First-principles data

Crystal; Space group; Case; Theory; Remark; Result; lab value
GeS2; I-42d; -; r2SCAN; -; "elastic stiffness coefficient c44 28.76 GPa; isotropic Poisson ratio (VRH) 0.224; longitudinal acoustic velocity (polycrystalline average) 3.844 km s⁻¹; transverse wave speed c_T in a polycrystalline solid 2.293 km s⁻¹; elastic Debye temperature θ_D 261.6 K"; GeS2 (amorphous): Debye temperature 170 K (low-temperature limit)
NiPtAuZn; P4/mmm; 1 + 1 superlattice; PET-OMat-S (machine-learned potential); -; "elastic stiffness coefficient c44 67.80 GPa; isotropic Poisson ratio (VRH) 0.366; longitudinal acoustic velocity (polycrystalline average) 3.917 km s⁻¹; transverse wave speed c_T in a polycrystalline solid 1.800 km s⁻¹; elastic Debye temperature θ_D 247.5 K"; -
ordered Cs0.5Rb0.5CdSb; P4mm, no. 99; -; PET-OMAD-S (machine-learned potential); -; "elastic stiffness coefficient c44 10.20 GPa; largest normal-mode wavenumber at the simulation cell's Brillouin-zone center 136.1 cm^-1; isotropic Poisson ratio (VRH) 0.245; longitudinal acoustic velocity (polycrystalline average) 2.506 km s⁻¹; transverse wave speed c_T in a polycrystalline solid 1.456 km s⁻¹; elastic Debye temperature θ_D 148.1 K"; -
Al2MnPd; P4/mmm, no. 123; -; MACE-MPA-0 (machine-learned potential); doubtful: it relaxed to a cell whose proportions differ from the given one's by over 8%; "elastic stiffness coefficient c44 95.54 GPa; isotropic Poisson ratio (VRH) 0.292; longitudinal acoustic velocity (polycrystalline average) 5.286 km s⁻¹; transverse wave speed c_T in a polycrystalline solid 2.866 km s⁻¹; elastic Debye temperature θ_D 399.8 K"; -
InIr5; P-3m1; -; MACE-MPA-0 (machine-learned potential); -; "elastic stiffness coefficient c44 89.29 GPa; largest normal-mode wavenumber at the simulation cell's Brillouin-zone center 181.2 cm^-1; isotropic Poisson ratio (VRH) 0.322; longitudinal acoustic velocity (polycrystalline average) 4.824 km s⁻¹; transverse wave speed c_T in a polycrystalline solid 2.473 km s⁻¹; elastic Debye temperature θ_D 333.3 K"; -
ordered TiTaGe0.5Si0.5; P4mm, no. 99; -; SevenNet-l3i5 (machine-learned potential); -; "elastic stiffness coefficient c44 89.31 GPa; isotropic Poisson ratio (VRH) 0.346"; -
wurtzite gallium(III) nitride; -; -; PBEsol; -; "elastic stiffness coefficient c44 92.11 GPa; isotropic Poisson ratio (VRH) 0.259; empirical Vickers hardness estimate 16.34 GPa; longitudinal acoustic velocity (polycrystalline average) 7.374 km s⁻¹; transverse wave speed c_T in a polycrystalline solid 4.205 km s⁻¹; elastic Debye temperature θ_D 618.9 K"; C44 101 GPa (wurtzite), Poisson's ratio 0.255 (isotropic average of measured elastic constants), Knoop hardness 10.8 GPa (wurtzite, 300 K), longitudinal speed of sound 7.799 km/s (single crystal, average of measured single-crystal elastic constants), transverse speed of sound 4.444 km/s (single crystal, average of measured single-crystal elastic constants), Debye temperature 600 K (298 K)
CuInV; P4/nmm, no. 129; -; PET-OMat-S (machine-learned potential); -; "elastic stiffness coefficient c44 69.82 GPa; largest normal-mode wavenumber at the simulation cell's Brillouin-zone center 305.2 cm^-1; isotropic Poisson ratio (VRH) 0.290; longitudinal acoustic velocity (polycrystalline average) 4.834 km s⁻¹; transverse wave speed c_T in a polycrystalline solid 2.628 km s⁻¹; elastic Debye temperature θ_D 348.6 K"; -